Simulation summary

formula  space group  case  functional  remark  result  experiment
quartz (SiO2)  P3_221  (0001) surface, slab thickness = 10.9 Å  PBEsol+D3  -  electron affinity 4.6 eV  SiO2 (phase not stated): electron affinity = 0.9 eV
Pd3Zn  P63/mmc  -  DFT (LDA)  -  calculated band gap 0.0 eV  -
alpha-cristobalite GeO2  P41212  -  DFT-PBEsol  -  lattice constant a 4.966 Å; lattice constant c 7.175 Å  a = 4.99, c = 7.06 Å (α-cristobalite type)
AlB2-type TaB2  -  -  r2SCAN+rVV10  -  density of states within about 0.4 eV of the Fermi level 0.299 states/eV per atom  -
TiMo3S6Se2  Cm  two-dimensional crystal, 1-layer  PBE+D3(BJ)  doubtful  ionization energy 5.7 eV  -
Bi3SbTe6  -  V_Te^× (site 1 of 6) in a sheet, supercell of 20 atoms  HSE06@PBE  -  electron affinity 4.3 eV  -
Hf2V2CN3  C2/m  -  DFT-PBEsol  -  formation energy -1.3 eV per atom  -
rock-salt PbSe  -  V_Pb^×, supercell of 32 atoms  HSEsol  -  calculated widest gap near the Fermi level 0.737 eV; calculated gap between filled and empty levels 0.000 eV; net spin moment of the cell 2 μB; largest spin moment on one atom 0.091 μB  undoped PbSe (Fm-3m): band gap = 0.26 eV (295 K, optical absorption edge)
delafossite PdCoO2  -  -  PET-OMat-S (machine-learned potential)  -  volume 11 Å³ per atom  -
t-HfO2  -  -  DFT-PBEsol  -  volume 11 Å³ per atom  HfO2 (P21/c): volume = 11.53 Å³/atom (diffraction)
InGa3AlP5  R3m  (11-20) surface, slab thickness = 7.8 Å  DFT (LDA)  -  electron affinity 4.4 eV  -
Mg2ZnO3  P-3m1  Au_Zn, site fraction 1/4  DFT-HSE06  doubtful  calculated widest gap near the Fermi level 1.870 eV  -
hexagonal CdSe  -  -  DFT-PBE  -  formation energy -0.6 eV per atom  formation enthalpy = -140 kJ/mol (298 K, thermochemical tables)
Sn4SeS7  -  two-dimensional crystal  DFT (LDA)  -  mean distance to the nearest neighbour 2.564 Å; height between the outermost atoms 3.092 Å; lattice constant a 7.273 Å; mean distance from S to its 3 nearest neighbours 2.557 Å; mean distance from Se to its 3 nearest neighbours 2.661 Å  -
AlIn3  I4/mmm  -  DFT-PBEsol  -  density of states within about 0.4 eV of the Fermi level 0.426 states/eV per atom; highest zone-centre vibration of the computed cell 153.1 cm⁻¹; Drude plasma energy (mean over directions) 10.77 eV; Drude plasma energy (in the basal plane) 10.88 eV; Drude plasma energy (along c) 10.56 eV; resistivity times mean free path, ρλ (mean over directions) 6.589 10⁻¹⁶ Ω m²  -
2H graphite (C)  -  O_i^×, 48-atom cell, μi = μi(pure element)  TPSS  doubtful: it includes the strain energy of another functional's geometry  formation energy 1.8 eV  -
rock-salt ScN  Fm-3m  (001) surface, slab thickness = 6.8 Å  revPBE  -  electron affinity 3.2 eV  -
Ge3N4  I-43d  C_N, 6.25% C substitution  RPBE  -  net spin moment of the cell 1 μB; largest spin moment on one atom 0.240 μB  -
VBC  P-6m2  B_i^×, 36-atom cell, μi = μi(pure element)  PET-OMat-S (machine-learned potential)  -  formation energy 2.9 eV  -
Hf3ZnN  Cmcm  neutral Hf vacancy (14-fold site), 30-atom cell  DFT-r2SCAN  -  largest shift of a host atom 0.147 Å  -
SnGeSSe3  Cm  two-dimensional crystal, layer count 2  PBE+D3(BJ)  -  cleavage energy 0.4 J/m²  -
HfZr2TiO8  Pmm2  -  r2SCAN+D3(BJ)-ATM  doubtful: it includes the strain energy of another functional's geometry  energy of mixing from HfZr3O8 and HfTi3O8 in the P-4m2 structure 27.16 meV/atom  -
NiAl3  R-3m  (11-20) surface, slab thickness = 5.6 Å  DFT-PBEsol  -  work function 4.3 eV  -
MnCo  Pm-3m  (110) surface, slab thickness = 9.9 Å  DFT-r2SCAN  -  density of states within about 0.2 eV of the Fermi level 0.874 states/eV per atom; spin polarisation near the Fermi level 52.37 %; largest spin moment on one atom 3.701 μB  -